[r2SCAN+rVV10] AlGaN2, (11-20)-oriented slab, about 8 Å thick, with In for the outermost Ga: VBM depth below vacuum = 5.36 eV
[PBE] PtPdSi2 [Pmc21], neutral B interstitial, 32-atom cell, from the pure elements: energy of formation = 2.57 eV
[MACE-MPA-0 (machine-learned potential)] FeNi [P-6m2, no. 187]: cell volume per atom = 11.4 Å^3/atom [measured: FeNi (P4/mmm): volume = 11.49 Å³/atom (diffraction)]
[r²SCAN] PdNaCsI2Br4 [I-4m2, no. 119]: calculated energy band gap = 0.64 eV
[PBE] Ru3Pt [P-6m2], under -1% of biaxial strain in the (0001) plane: N(E) within ~0.4 eV of EF = 1.020 states/eV per atom
[PBEsol] InScY2F12 [I-42m, no. 121] (remark: doubtful): mh* (harmonic average over directions) = 3.807 mₑ
[PBEsol] CoNiGe2 [Pmc21], (010) surface, 17.6 Å film: workfunction = 4.49 eV
[MACE-MPA-0 (machine-learned potential)] W2Nb2ZrHf [Pmma, no. 51]: E_form = -0.07 eV per atom
[PBE] Si3Ge [P-4m2, no. 115], neutral copper interstitial, 32-atom cell, Si-rich: energy of formation = 1.59 eV
[SCAN] (010) Ge2SiC3 surface [Cm, no. 8], 6.4 Å film (remark: doubtful: it includes the strain energy of another functional's geometry): surface energy per unit area = 1.26 J/m2
[PBEsol] (111) calcium chloride surface [Fm-3m, no. 225], 7.6 Å film: nearest-neighbor distance averaged over all atoms = 2.854 angstrom, slab thickness between the outermost nuclei = 5.912 angstrom, shortest nearest-neighbor distance = 2.825 angstrom
[PBEsol] Hf2CoNi3Si4 [Cm], (010) surface, 3.7 Å film (remark: doubtful: the cells may differ in a second way, such as a distortion that only some of them made, so their differences needn't come from the stated change): workfunction = 4.47 eV
[PBE] B1 hafnium mononitride (remark: doubtful: it includes the strain energy of another functional's geometry): E_form = -1.83 eV per atom [measured: formation enthalpy = -88.2 kcal/mol (B1, 298 K)]
[HSE06@PBE] TaK3O8 [I-42m, no. 121], sodium dopant on a potassium site (8-fold site), 1 in 6: calculated largest energy gap near the Fermi level = 5.488 eV, calculated occupied-unoccupied gap = 5.488 eV
[PBE] (110) ZnRhIrGe surface [F-43m, no. 216], 4.3 Å film: nearest-neighbor distance averaged over all atoms = 2.584 angstrom, slab thickness between the outermost nuclei = 2.619 angstrom, shortest nearest-neighbor distance = 2.542 angstrom
[PET-MAD-S 1.6 (machine-learned potential)] W2GeSi3 [P2/m, no. 10], antimony dopant on a germanium site, 1 in 4: substitution energy = 1.85 eV
[PBE] Ge6Si [P-1, no. 2], antimony dopant on a germanium site (site 1 of 6), 1 in 24: length of lattice vector a = 4.093 angstrom, cell length b = 9.099 angstrom, lattice parameter c = 9.983 angstrom, mean distance between the dopant and its 4 nearest neighbours = 2.666 angstrom, relative change in mean atomic volume = 3.175 %
[MS2] C54 TiGe2 [Fddd], (100) surface, 6.2 Å film: N(E) within ~0.2 eV of EF = 0.766 states/eV per atom
[PBE] (10-10) NiCoAs2 surface [P-3m1, no. 164], 9.4 Å film: workfunction = 4.84 eV
[PBE+D3(BJ)] BiSb5Te9 [Cm, no. 8]: cell volume per atom = 31.8 Å^3/atom
[PBE] indium(III) antimonide [P3m1, no. 156], germanium dopant on an indium site, 1 in 18: length of lattice vector a = 4.689 angstrom, lattice parameter c = 7.642 angstrom, mean distance between the dopant and its 4 nearest neighbours = 2.770 angstrom, relative change in mean atomic volume = -0.533 %
[HSE06@PBE] beta-Ge3N4 [P63/m], (0001) surface, 4.6 Å film: E_vac − E_CBM = 5.36 eV
[LDA] SnRbCsBr2Cl4 [I-4m2, no. 119]: maximum zone-centre phonon frequency ω_max of the modelled cell = 288.0 cm^-1, mixing energy relative to CsRbSnBr6 and CsRbSnCl6 in the F-43m structure = 5.124 meV per atom
[r²SCAN] (010) thallium metavanadate surface [Pbcm, no. 57], 21.9 Å film: surface energy per unit area = 0.25 J/m2